Computed values

Calculations on the Mg-Rh-Sn compound Mg3Rh2Sn2 (R-3m, #166) with r2SCAN meta-GGA yield an interband ε2 (0.5 eV) of 20, an interband ε2 (0.75 eV) of 18, an interband ε2 (1 eV) of 17, an interband ε2 (1.25 eV) of 15, an interband ε2 (1.5 eV) of 11 and an interband ε2 (2 eV) of 17. Calculations on La2BiAs3 (Imm2) with r²SCAN+rVV10 yield a field gradient Vzz (La) of 3.31 ×10²¹ V/m², a field gradient's asymmetry (La) of 0.20, a quadrupole coupling size (La) of 16.5 MHz, a highest NQR line (La) of 3.52 MHz, a field gradient Vzz (Bi) of 26.5 ×10²¹ V/m² and a field gradient's asymmetry (Bi) of 0.34. With r2SCAN meta-GGA, we obtain for the La-Ir-Sn compound La7Ir2Sn2 (Imm2, #44) a magnetisation of 0.074 T and a spin polarisation at Fermi level of 34 %. Calculations on BaRuGa2Al (P4/mmm) with r2SCAN meta-GGA yield an absorption of a small sphere in water (400 to 700 nm) of 9.9 μm²/μm³ and an absorption of a small sphere in water (700 to 1350 nm) of 4.0 μm²/μm³. With r²SCAN+rVV10 shifted to the HSE06 gap, we obtain for C12H11NO6 (P-1) a refractive index at 589 nm (at 36° from b) of 1.56, a refractive index at 589 nm (at 53° from c) of 1.90 and a refractive index at 589 nm (at 41° from c) of 2.34. In experiments on PdF2 (P42/mnm), the volume is 13.87 Å³/atom (diffraction). Calculations on PdF2 (Pbca) with r2SCAN meta-GGA yield a volume of 13.9 Å³/atom. With r2SCAN meta-GGA, we obtain for CoMn3N4 (cobalt manganese nitride) (I-42m, #121) a wavelength (dip in reflectance) of 630 nm and a reflectance (dip in reflectance) of 43 %. Calculations on Tl4Y3PaTe8 (thallium yttrium protactinium telluride) (R-3m, #166) with r²SCAN+rVV10 yield a states at the Fermi level of 0.18 per eV per atom. With r2SCAN meta-GGA, we obtain for the Ca-Fe-Ga compound CaFe4Ga8 (I4/mmm, #139) a site moments (Ca) of -0.04 μB and a site moments (Fe) of 2.40 μB. Calculations on MgCdPu2O8 (Cmmm) with r2SCAN meta-GGA yield a hole mass (along c) of 1.4 m_e, a hole mass (along b) of 23 m_e and a hole mass (along a) of 24 m_e. With r2SCAN meta-GGA, we obtain for the Ti-W-Mo-Cr compound TiWMoCr (F-43m, #216) a plasma frequency of 4.46 eV, a rms Fermi velocity of 3.83 ×10⁵ m/s and a resistivity times mean free path of 10.2 ×10⁻¹⁶ Ω m². With r2SCAN meta-GGA, we obtain for the 119Sn Mössbauer spectrum of Ca-Sn compound CaSn4 (Cmcm, #63) a mean isomer shift against CaSnO3 or SnO2 of 2.52 mm/s. With r2SCAN meta-GGA, we obtain for the Co-Ir compound CoIr4 (R-3m, #166) a volume of 13.7 Å³/atom. With r2SCAN meta-GGA, we obtain for the Ir-Cu-Sn compound IrCuSn4 (I4/mcm, #140) a field gradient Vzz (Cu) of -4.31 ×10²¹ V/m², a field gradient's asymmetry (Cu) of 0.00, a quadrupole coupling size (Cu) of 22.9 MHz, a highest NQR line (Cu) of 11.5 MHz, a field gradient Vzz (Sn) of -4.35 ×10²¹ V/m² and a field gradient's asymmetry (Sn) of 0.95. Calculations on K3Na3N2O8 (Pbcn, #60) with r2SCAN meta-GGA yield an energy above hull of 0.0 meV/atom, a cohesive energy of 3.55 eV/atom and a density of 2.80 g/cm³. With r²SCAN + spin-orbit coupling, we obtain for Ca2GeSe3 (Immm, #71) a valence spin splitting of 0.00 meV, a valence spin splitting coefficient α of 0.00 eV Å, a conduction spin splitting of 0.00 meV and a conduction spin splitting coefficient α of 0.00 eV Å. As measured, AgS2O6F2 (P21/c) has a Curie-Weiss temperature of 34.1 K. Calculations on silver(II) fluorosulfate (P-1, #2) with r²SCAN+rVV10 yield a mean field temperature of 73 K, a Curie Weiss temperature of -73 K, a magnon bandwidth of 38 meV and a fastest magnon speed of 28 km/s. Calculations on the Mg-Au-Ga compound Mg4Au2Ga5 (P2/m, #10) with r2SCAN meta-GGA yield a shear modulus of 30.5 GPa, a Young's modulus of 79.6 GPa, a Poisson ratio of 0.30, a density of 6.93 g/cm³, a hydrostatic bulk modulus of 63.9 GPa and a universal anisotropy index of 0.37. Calculations on the Sr-Ir-Pd-Ga compound Sr2Ir3PdGa4 (P-4m2, #115) with r2SCAN meta-GGA yield a shear modulus of 36.1 GPa, a Young's modulus of 98.3 GPa, a Poisson ratio of 0.36, a density of 9.87 g/cm³, a hydrostatic bulk modulus of 116 GPa and a universal anisotropy index of 0.32. Calculations on the V-Cr-Fe compound V3Cr2Fe (P4/mmm, #123) with r2SCAN meta-GGA yield a plasma frequency of 4.58 eV, a rms Fermi velocity of 4.82 ×10⁵ m/s, a resistivity times mean free path of 12.2 ×10⁻¹⁶ Ω m², a lowest plasma frequency of 4.30 eV, a highest plasma frequency of 4.72 eV and a resistivity times mean free path along best axis of 11.1 ×10⁻¹⁶ Ω m². Calculations on the La-Pd-Sn compound LaPdSn3 (I4mm, #107) with r2SCAN meta-GGA yield an interband ε2 (3 eV) of 16 and an interband ε2 (5 eV) of 7.5. With r²SCAN+rVV10, we obtain for KLiAl2Cl8 (R-3) an electron mass (in the ab plane) of 0.43 m_e and an electron mass (along c) of 0.47 m_e. With r2SCAN meta-GGA, we obtain for Ca2RhIrGe4 (calcium rhodium iridium germanide) (Amm2, #38) a plasma frequency of 4.39 eV, a rms Fermi velocity of 5.93 ×10⁵ m/s, a resistivity times mean free path of 16.1 ×10⁻¹⁶ Ω m², a lowest plasma frequency of 3.54 eV, a highest plasma frequency of 5.43 eV and a resistivity times mean free path along best axis of 11.1 ×10⁻¹⁶ Ω m². With r²SCAN+rVV10, we obtain for ordered Cs2Te0.8Se0.2 (I4/m, #87) a mean Bader charge (Cs) of 0.74 e, a mean Bader charge (Te) of -1.47 e and a mean Bader charge (Se) of -1.49 e. With r2SCAN meta-GGA, we obtain for Rh3PtGe2 (rhodium platinum germanide) (Pmc2_1, #26) a states at Fermi level with spin-orbit coupling of 0.65 per eV per atom. As measured, C5H5ON3 (P-1) has a volume of 9.55 Å³/atom (10 K, diffraction). Calculations on C5H5ON3 (P-1, #2) with r²SCAN+rVV10 yield a volume of 9.2 Å³/atom. With r2SCAN meta-GGA, we obtain for the Ba-Rh-Al compound BaRh2Al5 (Immm, #71) a shear modulus of 40.8 GPa, a Young's modulus of 93.9 GPa, a Poisson ratio of 0.15, a density of 4.99 g/cm³, a hydrostatic bulk modulus of 36.8 GPa and a universal anisotropy index of 1.2. With r²SCAN+U, we obtain for vistepite (Mn4SnH2Si4B2O18) a bulk over shear modulus of 2.33, a longitudinal sound speed of 7.08 km/s, a transverse sound speed of 3.70 km/s, a mean sound speed of 4.14 km/s, a Debye temperature of 555 K and a minimum lattice thermal conductivity of 1.6 W/(m K). Calculations on Li5Hf2F13 (lithium hafnium fluoride) (C2/m, #12) with r2SCAN meta-GGA yield a distance to the next valence band of 0.00 eV. With r2SCAN meta-GGA, we obtain for Ca2Al3Si (calcium aluminum silicide) (R-3m, #166) a states at the Fermi level of 0.38 per eV per atom. With r2SCAN meta-GGA, we obtain for Ag2Sc2NpS6 (silver scandium neptunium sulfide) (C2/m, #12) a mean Bader basin volume (Ag) of 19.5 Å³, a mean Bader basin volume (Sc) of 10.2 Å³, a mean Bader basin volume (Np) of 18.4 Å³ and a mean Bader basin volume (S) of 27.7 Å³. With HSE06 hybrid DFT, we obtain for Ac2ScGaO6 (actinium scandium gallium oxide) (Fm-3m, #225) a computed band gap of 5.18 eV.